{"compound": "YCrO4F", "space_group": "P21/c", "method": "hybrid DFT (HSE06)", "calculated least direct gap [eV]": 3.99, "calculated band gap with spin-orbit coupling [eV]": 3.92}
{"compound": "BaP3", "space_group": "P21/c", "method": "hybrid DFT (HSE06)", "calculated least direct gap [eV]": 2.16}
{"compound": "zirconium(IV) selenide", "space_group": "R-3m", "measured": "ZrSe2 (P-3m1): smallest direct gap = 1.61 eV, band gap = 1.18 eV", "method": "hybrid DFT (HSE06)", "calculated least direct gap [eV]": 1.84, "calculated band gap with spin-orbit coupling [eV]": 0.85}
{"compound": "Cs2HfI6", "space_group": "Fm-3m", "method": "hybrid DFT (HSE06)", "calculated least direct gap [eV]": 3.05, "calculated band gap with spin-orbit coupling [eV]": 2.79}
{"compound": "Ge2S", "space_group": "Cmcm", "method": "hybrid DFT (HSE06)", "calculated least direct gap [eV]": 0.40}
{"compound": "BiScS3", "space_group": "R3c", "method": "hybrid DFT (HSE06)", "calculated least direct gap [eV]": 2.46}
{"compound": "ordered Hg0.5Cd0.5Te", "space_group": "P-4m2", "method": "hybrid DFT (HSE06)", "calculated least direct gap [eV]": 0.72, "calculated band gap with spin-orbit coupling [eV]": 0.42}
{"compound": "CdIn2F4", "space_group": "I4/mmm", "method": "hybrid DFT (HSE06)", "calculated least direct gap [eV]": 1.98}
{"compound": "Tl2GeSe3", "space_group": "P-1", "measured": "band gap = 1.7 eV (triclinic)", "method": "hybrid DFT (HSE06)", "calculated least direct gap [eV]": 1.96, "calculated band gap with spin-orbit coupling [eV]": 1.70}
{"compound": "Li2CdTiO4", "space_group": "I-42m", "method": "hybrid DFT (HSE06)", "calculated least direct gap [eV]": 5.35, "calculated band gap with spin-orbit coupling [eV]": 4.54, "density [g/cm³]": 4.13, "energy above competing phases [meV/atom]": 30}
{"compound": "In2TeS4", "space_group": "I4/m", "method": "hybrid DFT (HSE06)", "calculated least direct gap [eV]": 2.71, "calculated band gap with spin-orbit coupling [eV]": 2.42}
{"compound": "Sr3Ga3N5", "space_group": "C2/c", "method": "hybrid DFT (HSE06)", "calculated least direct gap [eV]": 2.45}
{"compound": "ordered CdTe0.8Se0.2", "space_group": "P3m1", "measured": "CdTe0.8Se0.2 (alloy, F-43m): band gap = 1.43 eV (photoluminescence)", "method": "hybrid DFT (HSE06)", "calculated least direct gap [eV]": 1.15, "calculated band gap with spin-orbit coupling [eV]": 0.85}
{"compound": "Ag2BeSiSe4", "space_group": "I-4", "method": "hybrid DFT (HSE06)", "calculated least direct gap [eV]": 2.48}
{"compound": "LuBiO4", "space_group": "P2/c", "method": "hybrid DFT (HSE06)", "calculated least direct gap [eV]": 2.07, "calculated band gap with spin-orbit coupling [eV]": 2.06}
{"compound": "Mg2Al2Te2Se3", "space_group": "P-3m1", "method": "hybrid DFT (HSE06)", "calculated least direct gap [eV]": 2.97}
{"compound": "ordered MgTe0.5S0.5", "space_group": "I-42d", "method": "hybrid DFT (HSE06)", "calculated least direct gap [eV]": 3.40, "calculated band gap with spin-orbit coupling [eV]": 3.27}
{"compound": "rhombohedral lithium metaniobate", "space_group": "R3c", "measured": "smallest direct gap = 4.0 eV (single crystal, 298 K, direct transition)", "method": "hybrid DFT (HSE06)", "calculated least direct gap [eV]": 5.12}
{"compound": "HgGa2Te2", "space_group": "R-3m", "method": "hybrid DFT (HSE06)", "calculated least direct gap [eV]": 1.15}
{"compound": "diarsenic triselenide", "space_group": "P21/c", "measured": "band gap = 1.8 eV, density = 4.85 g/cm³ (monoclinic, single crystal, 293 K); As2Se3 (phase not stated): smallest direct gap = 2.0 eV (single crystal, 300 K, optical absorption)", "method": "HSE06+D3", "calculated least direct gap [eV]": 1.92, "calculated band gap with spin-orbit coupling [eV]": 1.68, "density [g/cm³]": 5.42, "energy above competing phases [meV/atom]": -35}
{"compound": "Ba3Al3N5", "space_group": "P-1", "method": "hybrid DFT (HSE06)", "calculated least direct gap [eV]": 2.94}
{"compound": "Ba2Ca2P2O", "space_group": "I4/mmm", "method": "hybrid DFT (HSE06)", "calculated least direct gap [eV]": 1.14, "calculated band gap with spin-orbit coupling [eV]": 1.09}
{"compound": "Mg2WO5", "space_group": "Cmcm", "measured": "Mg2WO5 (monoclinic): density = 5.6 g/cm³", "method": "r²SCANh", "calculated least direct gap [eV]": 4.08, "calculated band gap with spin-orbit coupling [eV]": 3.69, "density [g/cm³]": 5.46, "energy above competing phases [meV/atom]": 75}
{"compound": "cadmium tin diphosphide chalcopyrite", "measured": "band gap = 1.17 eV (chalcopyrite, 298 K, direct), band gap = 1.17 eV (chalcopyrite, direct, lowest interband transition A)", "method": "hybrid DFT (HSE06)", "calculated least direct gap [eV]": 1.15, "calculated band gap with spin-orbit coupling [eV]": 1.14}